DFT results

According to PBEsol, SiGe (P-6m2) (remark: without LO-TO splitting) has an ω_max(Γ) of 462 cm-1. Measurements on Si0.5Ge0.5 (diamond-type random alloy, Fd-3m) find a highest zone-centre phonon of 490 cm⁻¹ (film, 300 K, Raman scattering).

At the PET-MAD-S 1.6 (machine-learned potential) level, Ta2Se5 (P2/m) shows a volume of 28.4 Å^3/atom.

According to PET-OMat-S (machine-learned potential), WZrGe2 (Immm) has a softest optical mode frequency at q = 0 (negative if unstable) of -77.07 cm-1.

According to PET-OMAD-S (machine-learned potential), a free-standing 2D crystal of Tl2ClI (+6% in-plane biaxial strain) (remark: without LO-TO splitting) has an ω_max(Γ) of 163 cm-1.